LDA predicts that In₂GaN₃ [No. 164] (-1.5% [0001] uniaxial strain) has an atomic volume of 11.1 A^3/atom. PBEsol gives monoclinic Ba₂BiTaO₆ an atomic volume of 15.5 A^3/atom. r2SCAN gives InAl₄PAs₄ [No. 8] an atomic volume of 23.4 A^3/atom. r2SCAN predicts that CoNi₇ [No. 225] has an atomic volume of 10.6 A^3/atom. r2SCAN gives Nb₂Mo₃ [No. 166] (at p = 6 GPa) an atomic volume of 16.1 A^3/atom. r2SCAN predicts that In₃Al₂P₂As₃ [No. 160] has an atomic volume of 25.1 A^3/atom. SOGGA predicts that Al₂TeSe₄ [No. 87] has an atomic volume of 24.3 A^3/atom. rMS-RPBEl predicts that Al2Ga3N4P [Imm2] has an atomic volume of 12.8 A^3/atom. r2SCAN+D3(BJ)-ATM gives BaLu₂S₄ [No. 227] an atomic volume of 28.3 A^3/atom. In experiments on BaLu2S4 (Pnma), the volume is 24.44 Å³/atom (293 K, diffraction). vdW-DF2 predicts that Li3VS2Se2 [Cmm2] has an atomic volume of 28.0 A^3/atom. r2SCAN+rVV10 predicts that Zn2Co2N [P4/mmm] has an atomic volume of 10.9 A^3/atom. HSE06 predicts that MgPdAu₆ [No. 139] has an atomic volume of 17.1 A^3/atom.